DFT results

PBEsol run on Ti3Ta2Co4Cu (P4mm, #99) finished: net magnetic moment = 0.2 μB/atom
LDA run on RuNi (Cmmm, #65) finished: formation energy = 0.4 eV/atom
r²SCAN run on TiTaC2 (P4/mmm, #123), +2% uniaxial strain along [100], other dimensions held finished: density of states within about 0.2 eV of the Fermi level = 0.289 states/eV per atom, mean Fermi velocity = 7.168 10⁵ m/s, energy relative to the unstrained cell = 7.677 meV/atom, uniaxial stress, positive in tension = 11.21 GPa
PW91 run on ordered LiTa0.5Nb0.5O3 (R-3, #148) finished: theoretical smallest direct gap = 3.025 eV
PBE run on NdNiGa (Pnma, #62) finished: volume = 19 Å³/atom
GLLB-SC run on zinc telluride (ZnTe) finished: theoretical smallest direct gap = 1.751 eV; vs experimental value: band gap = 2.3 eV (zincblende)
PBEsol run on ordered Mg0.5Zn0.5HfO3 (R3, #146), -0.8% biaxial strain in the (0001) plane finished: mean electron effective mass = 0.42 m_e
PBEsol run on rock salt scandium nitride, +1.6% biaxial strain in the (001) plane finished: density = 4.274 g/cm³, mean distance to the nearest neighbour = 2.219 Å, shortest distance from Sc to its first shell of neighbours = 2.219 Å, longest distance from Sc to its first shell of neighbours = 2.272 Å, strain normal to the (001) plane = -0.771 %; vs experimental value: unstrained ScN (cubic, Fm-3m): density = 4.21 g/cm³ (theoretical (fully dense) density)
LDA run on Fe5Co3B4 (Cm, #8), -2.4% biaxial strain in the (010) plane, other dimensions held finished: mean distance to the nearest neighbour = 2.049 Å, shortest distance from Co to its first shell of neighbours = 2.054 Å, longest distance from Co to its first shell of neighbours = 2.585 Å
PBE+D3(BJ) run on ordered TlAlS0.5Se1.5 (P3m1, #156), -0.8% uniaxial strain along [1-100] finished: lattice constant a = 3.847 Å, lattice constant c = 16.18 Å, density = 5.829 g/cm³, mean distance to the nearest neighbour = 2.550 Å, shortest distance from Al to its first shell of neighbours = 2.469 Å, longest distance from Al to its first shell of neighbours = 2.642 Å
PBE run on SnHfO4 (Cmmm, #65) finished: volume = 13 Å³/atom
PBE run on PtNi2 (I4/mmm, #139) finished: density of states within about 0.2 eV of the Fermi level = 1.582 states/eV per atom, mean Fermi velocity = 2.823 10⁵ m/s, spin polarisation near the Fermi level = -70.33 %, largest spin moment on one atom = 0.708 μB, Drude plasma energy (mean over directions) = 6.653 eV, Drude plasma energy (in the basal plane) = 6.852 eV
PBEsol run on hexagonal lanthanum oxysulfide (P-3m1, #164), -1.2% biaxial strain in the (11-20) plane finished: energy relative to the unstrained cell = 3.229 meV/atom, mean in-plane stress, positive in tension = -2.155 GPa
PBE run on BaSnSTe (Pmm2, #25) finished: formation energy = -1.1 eV/atom
PET-OMAD-S (machine-learned potential) run on CaF2-type nickel disilicide, +2% uniaxial strain along [111] finished: volume = 13 Å³/atom; vs experimental value: unstrained NiSi2 (Fm-3m): volume = 13.17 Å³/atom (diffraction)
PBE run on Hf3Zr3TiN7 (I4mm, #107), -1.2% biaxial strain in the (100) plane finished: lattice constant c = 31.28 Å, density = 9.903 g/cm³, mean distance to the nearest neighbour = 2.205 Å, shortest distance from Zr to its first shell of neighbours = 2.155 Å, longest distance from Zr to its first shell of neighbours = 2.308 Å, strain normal to the (100) plane = 0.802 %
PET-OMat-S (machine-learned potential) run on Al4In7GaN12 (P3m1, #156) finished: volume = 14 Å³/atom
PBE+U run on Gd2Re2O7Br2 (C2/m, #12) finished: largest spin moment on one atom = 6.850 μB
vdW-DF-cx run on AgBiO2 (P4mm, #99) (remark: doubtful: it includes the strain energy of another functional's geometry) finished: formation energy = -0.7 eV/atom
LAK run on Sr2SnTiO6 (Pmm2, #25) (remark: doubtful) finished: hole mass (harmonic mean over directions) = 1.146 m_e
PBEsol+D3 run on antimony oxysulfide (Sb2OS2), nanosheet, +4.8% uniaxial strain in its plane, at right angles to a shortest lattice vector, other dimensions held finished: theoretical smallest direct gap = 1.935 eV
Tersoff (force field) run on zinc-blende GaAs (F-43m), +3% biaxial strain in the (001) plane finished: lowest optical phonon at the zone centre (negative if imaginary) = 324.1 cm⁻¹
PBEsol run on NaTlO (P63mc, #186), +0.5% biaxial strain in the (0001) plane finished: hole mass (harmonic mean over directions) = 1.556 m_e, energy relative to the unstrained cell = 0.167 meV/atom, mean in-plane stress, positive in tension = 0.444 GPa
SevenNet-l3i5 (machine-learned potential) run on hcp osmium finished: lowest optical phonon at the zone centre (negative if imaginary) = 118.2 cm⁻¹